1. Cd3HgS2Se2 (R3m, no. 160): vdW-DF3-opt2 (remark: doubtful: it includes the strain energy of another functional's geometry) energy of formation -0.49 eV per atom
2. TaW6Co (P4/mmm, no. 123), on the lattice of TaW6Mo: PBEsol density of states within about 0.2 eV of the Fermi level 0.715 states/eV per atom, spin polarisation near the Fermi level -16.65 %, largest spin moment on one atom 1.333 μB
3. Mg4ZnSeTe4 (Cm, no. 8), +0.75% biaxial strain in the (001) plane: PBEsol energy relative to the unstrained cell 0.527 meV/atom, mean in-plane stress, positive in tension 0.380 GPa
4. CdZn5S5Se (P3m1): PET-OMAD-S (machine-learned potential) lowest optical phonon at the zone centre (negative if imaginary) 33.20 cm⁻¹
5. AgFeBr2I2 (C2, no. 5): HSE06 hole mass (harmonic mean over directions) 1.496 m_e, largest spin moment on one atom 3.948 μB
6. In2Se3S2 (Cm, no. 8): LDA energy of formation -0.40 eV per atom
7. ZrMg2Ga (I4/mmm): r2SCAN calculated band gap 0.00 eV
8. Ir2Pd2SbAs (P4mm, no. 99): PBEsol volume 16.6 Å³ per atom
9. HfCu6Sb (P4/mmm, no. 123), on the lattice of HfNi6Sb: LDA density of states within about 0.2 eV of the Fermi level 0.405 states/eV per atom
10. Fe6ZrGe4 (R-3m, no. 166), spins 120° order: PBEsol net moment 0.00 μB per atom
11. ZnIn2Se4 (P-42m, no. 111): HSE06 volume 27.6 Å³ per atom [measured: ZnIn2Se4 (I-4): volume = 26.60 Å³/atom (diffraction)]
12. Ga2ScAlO6 (C2/m, no. 12): PBEsol (remark: without LO-TO splitting) top optical phonon 716 cm⁻¹
13. MgZnLa2Sn2 (Immm, no. 71): HSE06 volume 27.6 Å³ per atom
14. NbW2Al6 (C222, no. 21), at 6 GPa: PBEsol+SOC density of states within about 0.2 eV of the Fermi level 0.730 states/eV per atom
15. CuNbO3 (C2/m, no. 12), +3% uniaxial strain along [100]: SevenNet-0 (machine-learned potential) energy relative to the unstrained cell 2.052 meV/atom, uniaxial stress, positive in tension 1.509 GPa
16. Zr4HfSiN2 (P-6m2): r2SCAN volume 16.7 Å³ per atom